Calculated properties

HSE06@PBE predicts that the neutral S vacancy (site 2 of 2) in LiHS [#26] (24-atom simulation cell) has a computed largest gap near E_F of 4.820 eV and a computed energy gap between occupied and unoccupied states of 4.820 eV.
LAK predicts that Si substituting for N (site 1 of 4) in AlB5N6 [R3] (1 in 24) has a computed largest gap near E_F of 2.658 eV and a computed energy gap between occupied and unoccupied states of 1.321 eV.
DFT-PBE gives a neutral Ba vacancy in rhombohedral BaTiO3 [R3m] (under +1.2% of biaxial strain in the (0001) plane, 35-atom cell) a computed largest gap near E_F of 2.550 eV and a computed energy gap between occupied and unoccupied states of 0.000 eV. Measurements on undoped BaTiO3 (P4mm) find a band gap of 3.2 eV.
mBJ gives Cl substituting for S (6-fold site) in CsSbS2 [P21/c] (12.5% Cl) (remark: doubtful) a computed largest gap near E_F of 1.484 eV.
DFT-r2SCAN gives the neutral O vacancy (site 4 of 9) in La5YO9 [#8] (45-atom simulation cell) a computed largest gap near E_F of 3.462 eV and a computed energy gap between occupied and unoccupied states of 0.710 eV.
HSEsol gives ordered Sn0.3Ge0.4Si0.3 [#8] a computed largest gap near E_F of 0.808 eV and a computed energy gap between occupied and unoccupied states of 0.808 eV.
DFT-r2SCAN gives MgZn2Te3 [#44] a computed largest gap near E_F of 2.117 eV and a computed energy gap between occupied and unoccupied states of 2.117 eV.
DFT-PBEsol predicts that the neutral Mg vacancy (site 1 of 2) in ordered MgGe0.5Si0.5N2 [#7] (32-atom simulation cell) has a computed largest gap near E_F of 2.886 eV and a computed energy gap between occupied and unoccupied states of 0.000 eV.
DFT-HSE06 predicts that ordered In0.75Ga0.25Se0.75S0.25 [#156] (biaxially strained by -2% in the ordered crystal's own (0001) plane) has a computed largest gap near E_F of 1.672 eV and a computed energy gap between occupied and unoccupied states of 1.672 eV.
DFT (LDA) gives a Ba-on-Y substitution (site 1 of 3) in Y3ScO6 [#146] (1 of 9 replaced) a computed largest gap near E_F of 4.228 eV and a computed energy gap between occupied and unoccupied states of 0.000 eV.
DFT-PBEsol predicts that the neutral Se vacancy in rocksalt MgSe (32-atom simulation cell) has a computed largest gap near E_F of 0.644 eV and a computed energy gap between occupied and unoccupied states of 0.644 eV. In experiments on undoped MgSe (zincblende, F-43m), the band gap is 4.0 eV.
DFT-PBEsol gives CdHfAs2O8 [#119] a computed largest gap near E_F of 2.774 eV and a computed energy gap between occupied and unoccupied states of 2.774 eV.